compound, space group, case, lab value, theory, remark, result
Ca12Al8Sb15As, Pm, -, -, "Meep, on r2SCAN with the gap of HSE06", -, extinction ratio of the wire-grid polariser at a wavelength of 365 nm 65.2 dB; wire grid polarizer transmission (365 nm) 58 %
As2SeS2, P2_1/c, -, -, r2SCAN+rVV10, -, bulk modulus K 20 GPa
MnFeCoGe, P4_2/mmc, -, "MnFeCoGe (F-43m): band gap 0 eV (metallic, no gap)", revTPSS, -, calculated energy band gap 0.00 eV
ZrTi2Mo, Fm-3m, -, -, r²SCAN, -, mean atomic volume 17.9 Å³ per atom
NbAsO5, P-1, -, -, HSE06, -, calculated minimum vertical gap between the valence and conduction bands 4.14 eV; calculated band gap with SOC 3.95 eV; density 5.58 g/cc; decomposition energy (negative if stable) 132 meV/atom
La9BiP6S2, P-3m1, -, -, r²SCAN, -, E_f -1.92 eV atom⁻¹
LaZnSi, P-6m2, spin-orbit: if heavy, -, r²SCAN, -, "line resistivity at 8 nm linewidth and 300 K (square cross-section, r2SCAN with any spin-orbit coupling correction) 68.2 micro-ohm cm"
TlPb2As2, R-3m, -, -, rev-vdW-DF2, -, mean atomic volume 27.8 Å³ per atom
LiWN2, P6_3/mmc, -, -, r2SCAN+rVV10, -, net magnetic moment μ 0.12 μB/atom
K2CuInSb2, Ibam, (051) surface, -, r2SCAN+rVV10, -, specific surface energy 0.34 J/m2
Pb2AlTaO6, Fm-3m, -, -, r²SCAN, -, net magnetic moment μ 0.00 μB/atom
half-Heusler FeTiTe, -, -, -, DD-r2SCANH with spin-orbit coupling, -, difference between the lowest direct and fundamental band gaps (E_dir − E_g) in DD-r2SCANH 0.51 eV
BaWSiN4, P6_3, -, -, r²SCAN, -, net magnetic moment μ 0.00 μB/atom
SbSiTe3, R-3, -, -, r2SCAN+rVV10, -, rigidity modulus 14 GPa; E-modulus 35 GPa
LuNbO3, Pnma, -, -, r²SCAN, -, calculated Kane energy E_P of the lowest direct interband transition 0.00 eV
Sc4P3, R-3m, -, -, r²SCAN, -, mean atomic volume 20.3 Å³ per atom
Be2SiCN4, I-42m, -, -, r²SCAN, -, calculated energy band gap 3.51 eV
Rb2LiHgF6, Fm-3m, -, -, r²SCAN, -, transport spin polarisation P_t (negative for minority spin) -100 %; smallest principal plasma frequency 1.04 eV; maximum plasma frequency over all directions 1.04 eV; ρλ 58.7 10⁻¹⁶ Ω m²; ρ × λ (best axis) 58.7 10⁻¹⁶ Ω m²; highest ρλ among the transport axes 58.7 10⁻¹⁶ Ω m²
NaTlO2, R-3m, -, -, r²SCAN, -, rigidity modulus 44 GPa; E-modulus 113 GPa
CuAu2TaTe4, P-42m, "temperature: 600, carriers: electrons, doping: 19", -, "AMSET, without screening, in r2SCAN with spin-orbit coupling", -, n-type carrier mobility at 600 K computed with AMSET 18 cm²/Vs; thermoelectric power from AMSET for 10¹⁹ electrons/cm³ at 600 K -501 μV/K; AMSET power factor at 600 K and optimal electron doping 19.5 μW/(cm K²)
ordered Cs0.5Li0.5GaSCl2, P3_1, -, -, HSE06, -, "lattice contribution to the a-axis thermal conductivity at 300 K (HSE06 + BTE) 0.32 W m-1 K-1; HSE06-BTE κ_l ∥ b at 300 K 0.32 W m-1 K-1; lattice part of the thermal conductivity parallel to c at 300 K (Boltzmann transport theory, HSE06 hybrid DFT) 0.35 W m-1 K-1; phonon MFP at 50% of cumulative κ_L at 300 K from the HSE06 Boltzmann transport equation 10.2 nm; isotopically pure mean κ_L at 300 K (HSE06, BTE) 0.33 W m-1 K-1; HSE06-BTE ratio of four-phonon to total scattering for heat-conducting modes at T = 300 K 23.9 %"
RhPdBe2, Fm-3m, -, -, PBEsol, -, net magnetic moment μ 0.00 μB/atom
Mg2AgAl, Fm-3m, -, -, r²SCAN, -, mean atomic volume 18.5 Å³ per atom
ordered Ga2Ge0.5Si0.5As2, Imm2, -, -, r2SCAN+rVV10, -, density 5.08 g/cc; decomposition energy (negative if stable) 28 meV/atom; energy of cohesion 3.65 eV atom⁻¹
AlGeAs, Imm2, -, -, r2SCAN+rVV10, -, net magnetic moment μ 0.00 μB/atom
Co2(TeO3)F2, Pnma, -, -, r2SCAN+U, -, rigidity modulus 44 GPa; E-modulus 111 GPa
layered perovskite BaLa2In2O7, -, -, -, HSE06, -, calculated minimum vertical gap between the valence and conduction bands 4.09 eV; calculated band gap with SOC 4.08 eV
BiInS2 (101), P2_1/m, -, -, r2SCAN+rVV10, -, specific surface energy 0.43 J/m2
Ni2SiO4, Fd-3m, (111) surface, -, r2SCAN+U, -, specific surface energy 2.01 J/m2
LuCu, Pm-3m, "wavelength: 555, thickness: 10", -, "PBEsol, for the best-conducting or the mean polarisation", above a zero of ε1 at 2.95 eV that is too damped to count, energy of the first plasmon for the polarisation of highest conductivity or averaged over polarisations 11.24 eV
Li5Mn4Ga5CrTe15, Cm, -, -, r²SCAN, -, rigidity modulus 10 GPa; E-modulus 28 GPa
NaInP, C2/m, -, -, r²SCAN, -, density 3.71 g/cc; decomposition energy (negative if stable) 1 meV/atom; energy of cohesion 2.74 eV atom⁻¹